Simulation summary

At the DFT (PBEsol) level, ordered Sc0.5Ga0.5N in R-3m (+1.5% uniaxial strain along [11-20]) shows a reciprocal of the direction-averaged inverse hole effective mass of 0.630 m0, a strain energy Es of 1.877 meV/atom and a tension-positive uniaxial stress of 3.921 GPa.
According to PET-OMat-S (machine-learned potential), Pb3STe2 in I4/mmm (+0.8% biaxial strain in the (001) plane) has a strain energy Es of 1.367 meV/atom and an average in-plane normal stress (+ tensile, − compressive) of 0.816 GPa.
According to optB88-vdW, MnFePd3Co3 in Amm2 has a DOS within ~0.2 eV of EF of 0.960 states/eV per atom, a spin polarization near the Fermi level of -59.42 % and a maximum atom-resolved spin moment of 3.348 μB.
At the DFT (PBEsol) level, Sr2FeVO6 in P4/mmm (at 16 GPa) shows a volume strain εV of -7.415 %.
According to DFT (PBE), h-ScN in P63/mmc (remark: doubtful) has an εs of 34.8. In the lab, ScN (Fm-3m) shows a static permittivity of 29.5 (film, spectroscopic ellipsometry).
At the GFN1-xTB (tight binding) level, ordered Ge0.125Si0.875 in R3m (on the lattice of PbSi7) shows a calculated lowest direct bandgap of 1.008 eV.
At the DFT-LDA level, ordered Mg0.5Zn0.5Cl2 in P2/m shows a calculated electronic band gap of 3.97 eV.
According to DFT (PBEsol), In2PAs in P-4m2 has a lowest optical phonon frequency at Γ (imaginary shown as negative) of 58.76 1/cm.